LDA run on Al2 Cs2 O3 S1 [R3̄m] finished: formation enthalpy = -2.4 eV/atom
HSE06@PBE run on LaYAl2O6 [Fm-3m] finished: calculated lowest direct bandgap = 4.898 eV
PBEsol+D3 run on C1 Ge1 Pb2 [Pmn2₁] finished: DOS near EF (about ±0.2 eV) = 0.150 states/eV per atom
PBE run on ordered Sc₀.₅In₀.₅N [R3̄m] finished: lowest zone-center optical phonon frequency (negative if imaginary) = 128.6 1/cm
r2SCAN run on Nb1 O6 Sn1 Sr2 [I4/m] finished: formation enthalpy = -2.8 eV/atom
MACE-MPA-0 (machine-learned potential) run on Ge3 S2 Se2 Sn1 [Imm2] finished: cell volume per atom = 25 Å³ per atom
MEAM (force field) run on Fe [Fm3̄m] finished: polycrystalline longitudinal sound velocity = 5.400 km/s, polycrystalline transverse sound velocity = 2.334 km/s, Debye temperature ΘD from the average sound velocity = 345.0 K; vs expt.: Fe (Im-3m): longitudinal speed of sound = 5950 m/s (293 K), transverse speed of sound = 3.26 km/s; Fe (α, Im-3m): Debye temperature = 464 K
PBE run on O6 Sr2 Ti1 Zr1 [Pmm2] finished: cell volume per atom = 14 Å³ per atom
PBEsol run on Al3 Sn1 [Cmmm] finished: Debye temperature ΘD from the average sound velocity = 197.2 K
PBEsol run on Hg3 S2 Se1 [I4̄m2] (remark: doubtful) finished: C44 = 21.53 GPa, polycrystalline Poisson's ratio ν (Hill average) = 0.384, polycrystalline longitudinal sound velocity = 3.134 km/s, polycrystalline transverse sound velocity = 1.360 km/s, Debye temperature ΘD from the average sound velocity = 153.1 K
GFN1-xTB (tight binding) run on Al2 As3 In1 [P3m1], +2.4% [0001] uniaxial strain finished: strain-induced change in total energy = 2.677 meV atom⁻¹, longitudinal stress in uniaxial tension (+) or compression (−) = 1.577 GPa
LAK run on ordered Ga₀.₅Al₀.₅As [P3m1], (0001) biaxial strain, ε∥ = +3.6%, ε⊥ = 0 finished: hole effective mass (harmonic mean over directions) = 0.171 m0, strain-induced change in total energy = 32.12 meV atom⁻¹, mean in-plane normal stress in the tension-positive convention = 5.459 GPa
LDA run on MoS2, sheet finished: DOS near EF (about ±0.2 eV) = 0.400 states/eV per atom
PBE run on ordered Ga₀.₇₅Al₀.₂₅P [Amm2], +2% biaxial strain parallel to (001) (remark: doubtful) finished: electron effective mass = 0.32 m0
GFN1-xTB (tight binding) run on Si2CGe [P3m1] finished: DOS near EF (about ±0.4 eV) = 0.108 states/eV per atom
PBE+D4 run on Cu3Se2 [P-421m], +2% biaxial strain in the (001) plane finished: DOS near EF (about ±0.2 eV) = 0.831 states/eV per atom
LDA run on Br1 Cl1 Cr2 Na6 O8 [P4mm] (remark: doubtful) finished: hole effective mass (harmonic mean over directions) = 4.479 m0
HSE06@PBE run on Cd6SeTe5 [P3m1] finished: calculated bandgap energy = 1.2 eV
PBEsol run on Cu5 Pd1 Sn6 [P3̄m1] finished: DOS near EF (about ±0.4 eV) = 0.333 states/eV per atom
PET-OMAD-S (machine-learned potential) run on Ga1 In1 N4 Sc2 [P3m1] finished: formation enthalpy = -1.0 eV/atom
r2SCAN run on O3 Se3 W2 [Cmm2], under 4 GPa pressure finished: density = 6.294 g/cm3, mean nearest-neighbor separation = 2.032 Å, average distance from the Se site to its first coordination shell = 2.443 Å
PBEsol run on ordered Cs₀.₅Rb₀.₅Br [P3̄m1] finished: cell volume per atom = 43 Å³ per atom
PBEsol run on scheelite SrWO4 [I41/a] finished: calculated lowest direct bandgap = 4.342 eV
LAK run on ordered Al₀.₇₅Ga₀.₂₅N [Pm3̄m], +2.25% biaxial strain parallel to (001) finished: cell volume per atom = 9 Å³ per atom
rev-vdW-DF2 run on TiS2 [P63mc] finished: cell volume per atom = 19 Å³ per atom; vs expt.: TiS2 (C2/m): volume = 39.12 Å³/atom (diffraction)
RPBE+D3 run on As3 Bi1 Cu4 S4 [Pm], +1.6% biaxial strain parallel to (001) (remark: doubtful: the average over energy may be far from the value at the Fermi level itself, and can even change the other way) finished: DOS near EF (about ±0.4 eV) = 0.123 states/eV per atom
optB88-vdW run on Se4 W1 Zr1 [P6̄m2] (remark: doubtful) finished: DOS near EF (about ±0.2 eV) = 0.188 states/eV per atom
PBEsol+D3 run on luzonite Al₀.₂₅Ga₀.₇₅As finished: polycrystalline Poisson's ratio ν (Hill average) = 0.260, theoretical Vickers hardness (Hv, empirical model) = 6.303 GPa, polycrystalline longitudinal sound velocity = 5.127 km/s, polycrystalline transverse sound velocity = 2.921 km/s, Debye temperature ΘD from the average sound velocity = 341.2 K
RPBE run on As1 Ba1 Li1 [P6̄m2], +2.4% biaxial strain parallel to (0001) finished: lowest zone-center optical phonon frequency (negative if imaginary) = 69.36 1/cm
PBE run on As1 O6 Pb1 Sb1 [P312] finished: cell volume per atom = 14 Å³ per atom
PBE run on matlockite-type BaFCl [P4/nmm] finished: calculated lowest direct bandgap = 5.444 eV
PBEsol run on Ba1 Cu1 S4 Sn1 [I4mm] finished: formation enthalpy = -0.6 eV/atom